{"compound": "CuTlSe2", "space_group": "I-42d", "system": "-0.75% biaxial strain in the (001) plane", "experiment": "unstrained CuTlSe2 (I-42d): volume = 24.81 Å³/atom (diffraction)", "method": "MACE-MPA-0 (machine-learned potential)", "atomic volume [Å3/atom]": 26.5}
{"compound": "CuInGeS4", "space_group": "I-4", "system": "-2.4% equibiaxial strain in (001)", "method": "LDA", "atomic volume [Å3/atom]": 20.5}
{"compound": "CoNi3GeSi3", "space_group": "Pm", "system": "-2.4% biaxial strain in the (001) plane", "method": "LDA", "atomic volume [Å3/atom]": 11.5}
{"compound": "CsGeBrI2", "space_group": "P4/mmm", "method": "PBEsol", "atomic volume [Å3/atom]": 37.8}
{"compound": "rock-salt YN", "space_group": "Fm-3m", "experiment": "volume = 14.50 Å³/atom (diffraction)", "method": "SevenNet-l3i5 (machine-learned potential)", "atomic volume [Å3/atom]": 14.9}
{"compound": "LaScB4C4", "space_group": "P4/m", "method": "PBE", "atomic volume [Å3/atom]": 10.6}
{"compound": "diamond cubic Si", "space_group": "Fd-3m", "experiment": "volume = 20.02 Å³/atom (diffraction)", "method": "LDA", "atomic volume [Å3/atom]": 19.7}
{"compound": "SnSi11", "space_group": "P-4m2", "method": "PBEsol", "atomic volume [Å3/atom]": 21.1}
{"compound": "wurtzite GaP", "space_group": "P63mc", "experiment": "GaP (F-43m): volume = 20.24 Å³/atom (diffraction)", "method": "PBEsol", "atomic volume [Å3/atom]": 20.1}
{"compound": "Sc3AlN4", "space_group": "P21/m", "system": "-1.2% equibiaxial strain in (001)", "method": "r2SCAN", "atomic volume [Å3/atom]": 10.5}
{"compound": "Sb2SeTe2", "space_group": "R3m", "experiment": "Sb2SeTe2 (R-3m): volume = 30.32 Å³/atom (302 K, diffraction)", "method": "PET-OMAD-S+D3(BJ) (machine-learned potential)", "atomic volume [Å3/atom]": 27.8}
{"compound": "paraelectric LiNbO3", "space_group": "R-3c", "experiment": "volume = 10.29 Å³/atom (diffraction)", "method": "SevenNet-l3i5 (machine-learned potential)", "atomic volume [Å3/atom]": 11.1}
{"compound": "MgZn2O3", "space_group": "I-4m2", "system": "+1.2% equibiaxial strain in (001)", "method": "PBEsol", "atomic volume [Å3/atom]": 11.9}
{"compound": "Ti4WC5", "space_group": "R-3m", "system": "+0.8% equibiaxial strain in (0001)", "method": "GFN1-xTB (tight binding)", "atomic volume [Å3/atom]": 9.6}
{"compound": "MgP2H8", "space_group": "P-3m1", "method": "LDA", "remark": "doubtful: it relaxed to a cell whose proportions differ from the given one's by over 8%", "atomic volume [Å3/atom]": 8.6}
{"compound": "Cs2IBr", "space_group": "Fm-3m", "method": "PBEsol", "atomic volume [Å3/atom]": 42.4}